First-principles data

We ran PBE on the (11-20) surface plane of AuNiSb2 (P-3m1) (8.4 Å film) and found that its theoretical band gap is 0.0 eV.

We ran HSE06 on an isolated sheet of GeSb2S2Te2 (R3m) (1 layer) and found that its theoretical band gap is 1.2 eV.

When a (110) film of CoSi2 (about 10 Å thick, with Mo for the outermost Co) is calculated with PBE, the theoretical band gap is 0.0 eV.

Experimentally, bulk SiO2 (amorphous) has a band gap of 8.9 eV (approximate). When the (001) surface plane of α-cristobalite silicon dioxide (5.3 Å film) is calculated with vdW-DF-cx, the theoretical band gap is 3.3 eV.

When GeSiO4 (Cmmm) is calculated with PBE0@PBE, the theoretical band gap is 5.4 eV.

We ran HSE06@PBE on an isolated sheet of Pb2SeS and found that its theoretical band gap is 2.0 eV.

When Co2CdSi (P4/mmm) is calculated with PBEsol, the theoretical band gap is 0.0 eV.

Experiment gives bulk HfAl3 (I4/mmm) a band gap of 0 eV (metallic, no gap). We ran r2SCAN+rVV10 on the (100) surface plane of D023 hafnium trialuminide (I4/mmm) (6.0 Å film) and found that its theoretical band gap is 0.0 eV.

When ScAlN2 (P3m1) is calculated with PBEsol, the theoretical band gap is 3.1 eV.

When the (010) surface plane of zirconium orthogermanate (Cmmm) (6.7 Å film) is calculated with PBE, the theoretical band gap is 1.8 eV.

We ran PBEsol on TiMo6 (C2/m) and found that its theoretical band gap is 0.0 eV.

We ran PBEsol on the (11-20) surface plane of RhCo (P-6m2) (9.2 Å film) and found that its theoretical band gap is 0.0 eV.

We ran r2SCAN on the (11-20) surface plane of AuYS2 (P3m1) (4.4 Å film) (remark: doubtful: the cells may differ in a second way, such as a distortion that only some of them made, so their differences needn't come from the stated change) and found that its theoretical band gap is 1.9 eV.

When the (11-20) surface of CsICl2 (R-3m) (9.0 Å film) is calculated with HSE06@PBE, the theoretical band gap is 3.1 eV.

When In4Ga3AlN8 (Pm) is calculated with HSE06, the theoretical band gap is 1.5 eV.

We ran r2SCAN on Sr2TiNbO6 (P4/mmm) and found that its theoretical band gap is 0.0 eV.

In the lab, WSSe (P3m1) shows an optical gap of 1.9 eV (film, 1 layer, 0 K, photoluminescence). We ran HSE06@PBE on an isolated sheet of WSSe (P-3m1) (3 layers) and found that its theoretical band gap is 1.4 eV.

When the (010) surface plane of Sn2Si2Ge3C (Cm) (7.8 Å film) is calculated with PBEsol, the theoretical band gap is 0.0 eV.

When ZrNF (F-43m) is calculated with AM05, the theoretical band gap is 3.1 eV.

Experimentally, Sn (α (gray tin)) has a band gap of 0.0 eV. We ran HSE06 on elemental tin (I4/mmm) and found that its theoretical band gap is 0.0 eV.

We ran GLLB-SC on TlAlPAs (P3m1) and found that its theoretical band gap is 0.6 eV.

As measured, SiC (F-43m) has a band gap of 2.3 eV (β (cubic, 3C)). When beta-carborundum is calculated with HSEsol, the theoretical band gap is 2.2 eV.

When the (11-20) surface plane of ZrMoN2 (P-6m2) (9.0 Å film) is calculated with PBE, the theoretical band gap is 0.0 eV.

We ran r2SCAN+D3(BJ) on WMoTe4 (Cm) and found that its theoretical band gap is 1.0 eV.

When the (100) surface plane of FeCoN (Pmn21) (4.2 Å film) is calculated with LDA, the theoretical band gap is 0.0 eV.

We ran HSE06@PBE on a (110) thin film of cadmium(II) telluride (about 12 Å thick, with Se for the outermost Te) and found that its theoretical band gap is 1.6 eV.

When Mg2CdO3 (Immm) is calculated with revPBE, the theoretical band gap is 1.7 eV.

We ran HSE06@PBE on the (010) surface plane of AlBN2 (Cm) (5.4 Å film) and found that its theoretical band gap is 3.3 eV.

When CsRbAgInBr6 (F-43m) is calculated with HSE06, the theoretical band gap is 1.2 eV.

We ran LDA on B2 WMo (Pm-3m) and found that its theoretical band gap is 0.0 eV.

In experiments on bulk ZnSb (Pbca), the band gap is 0.56 eV (298 K, from conductivity slope or optical absorption edge, not stated which). When the (001) surface plane of CdSb-type zinc monoantimonide (12.1 Å film) is calculated with HSE06@PBE, the theoretical band gap is 0.7 eV.

We ran PBE+D3 on MgCdZnS2O (Cmc21) and found that its theoretical band gap is 1.1 eV.